With PET-MAD-S 1.6 (machine-learned potential), we obtain for ordered Pd2Te0.5S0.5 [P-6m2] (1/1 SL) a bulk modulus of 131 GPa. With PET-MAD-S 1.6 (machine-learned potential), we obtain for BaSrCu2Ge4 [Amm2] (1 + 1 superlattice) a bulk modulus of 64 GPa. With PET-OMat-S (machine-learned potential), we obtain for ordered Zr0.5Ti0.5Ir2Cu [P4/mmm] (1/1 SL) a bulk modulus of 219 GPa. With r²SCAN, we obtain for ordered Co2FeAl0.5Ga0.5 [P4/mmm] (1/1 SL) a bulk modulus of 201 GPa. With MACE-MPA-0 (machine-learned potential), we obtain for Ti6SnPb [F4_132] (2/2 SL) a bulk modulus of 109 GPa. Calculations on tetragonal Pt2Si with r²SCAN yield a bulk modulus of 228 GPa. Calculations on ordered HfTa0.5Nb0.5Mn2 [P4/mmm] (1/1 SL) with PET-OMat-S (machine-learned potential) yield a bulk modulus of 177 GPa. With PET-MAD-S 1.6+D3(BJ) (machine-learned potential), we obtain for MgSnPAs [Cc] a bulk modulus of 56 GPa. Calculations on MoPdPt [Cmme] (2/2 SL) with GGA-PBEsol yield a bulk modulus of 258 GPa. Calculations on TaTiCo6 [I4mm] (1 + 1 superlattice) with MACE-MPA-0 (machine-learned potential) yield a bulk modulus of 196 GPa. With PET-MAD-S 1.6 (machine-learned potential), we obtain for LaPdAlGa [Amm2] (1/1 SL) a bulk modulus of 71 GPa. With PET-OMat-S (machine-learned potential), we obtain for La2Co2Si3Ge3 [Pmm2] (1 + 1 superlattice) a bulk modulus of 102 GPa. With SevenNet-0 (machine-learned potential), we obtain for NiSiGe [P4/nmm] (1/1 SL) a bulk modulus of 123 GPa. Calculations on Ca4CdPb2 [R-3m] with MACE-MPA-0 (machine-learned potential) yield a bulk modulus of 28 GPa. With MACE-MPA-0 (machine-learned potential), we obtain for NbRuO4 [Cmmm] (1/1 SL) a bulk modulus of 203 GPa. With GGA-PBEsol, we obtain for AgInSeS [R-3m] (2 + 2 superlattice) a bulk modulus of 79 GPa. With r²SCAN, we obtain for CuInSeS [Pmm2] (3 + 3 superlattice) a bulk modulus of 67 GPa. Calculations on TaNbN2 [Pmma] (1 + 1 superlattice) with GGA-PBEsol yield a bulk modulus of 353 GPa. Calculations on ZrNi2SiGe [P4/mmm] (2/2 SL) with SevenNet-l3i5 (machine-learned potential) yield a bulk modulus of 157 GPa. With PET-OMAD-S (machine-learned potential), we obtain for ZrPd2Zn [P6_3/mmc] a bulk modulus of 143 GPa. With PET-OMat-S (machine-learned potential), we obtain for ordered NiZn0.5Hg0.5Ga [Pmmm] (1/1 SL) a bulk modulus of 93 GPa. Calculations on ScAlO3 [Pm-3m] with GGA-PBEsol yield a bulk modulus of 217 GPa. In experiments on ScAlO3 (Pnma), the bulk modulus is 218 GPa (isothermal equation of state from diffraction to 5.2 GPa). Calculations on B2 PdAl with r²SCAN yield a bulk modulus of 171 GPa. With GGA-PBEsol, we obtain for SrCaGe2O6 [Pmma] (2 + 2 superlattice) a bulk modulus of 186 GPa. With GGA-PBEsol, we obtain for MnCuCo4Sn2 [P4/mmm] (1/1 SL) a bulk modulus of 184 GPa. Calculations on LaYAs2Te2 [P2_1/m] (2/2 SL) with PET-MAD-S 1.6 (machine-learned potential) yield a bulk modulus of 55 GPa. Calculations on BaSr2Mg [P4mm] with r²SCAN yield a bulk modulus of 14 GPa. With r²SCAN, we obtain for cubic ZrC a bulk modulus of 231 GPa. In experiments on ZrC (Fm-3m), the bulk modulus is 220 GPa (single crystal, 298 K). With PET-OMat-S (machine-learned potential), we obtain for U2CuNiP4 [P-4m2] (1/1 SL) a bulk modulus of 129 GPa. Calculations on IrSnSe [P2_1/c] with PET-OMat-S (machine-learned potential) yield a bulk modulus of 115 GPa. With SevenNet-0 (machine-learned potential), we obtain for Hf2Zr2FeCoNi2 [Amm2] (1/1 SL) a bulk modulus of 142 GPa. With PET-OMat-S (machine-learned potential), we obtain for Mn2Co4AlGe [P4/mmm] (1 + 1 superlattice) a bulk modulus of 218 GPa.